Computed values

DFT (PBEsol) gives MgY2O4 (Cmce) an atomic volume of 12.1 Å3/atom.

TM gives NbB3 (R-3m) a formation enthalpy of -0.54 eV/atom.

When MnCo2Ge (Fm-3m) is measured, the saturation moment per atom is 1.33 μB (bulk). DFT-LDA predicts that L21 MnCo2Ge has a net spin moment of 1.25 μB/atom.

r2SCAN meta-GGA gives Sn7S6Se (R-3) a formation enthalpy of -0.40 eV/atom.

rev-vdW-DF2 predicts that ordered Si3.5Ge0.5C3 (R3m) has an electronic density of states near the Fermi level (within about 0.4 eV) of 0.143 states/eV per atom.

DFT (PBEsol) predicts that MnCN2 (P-6m2) has a formation enthalpy of -0.02 eV/atom.

vdW-DF-cx predicts that Hf2Rh2Zn (Immm) (on the lattice of Hf2Co2Zn) has a theoretical band gap of 0.00 eV.

As measured, CH4N2O (P-421m) at ambient pressure has an optical gap of 6.18 eV (optical data). HSE06+D3 gives urea (CH4N2O) (P-421m) (at p = 1 GPa) a theoretical band gap of 6.78 eV.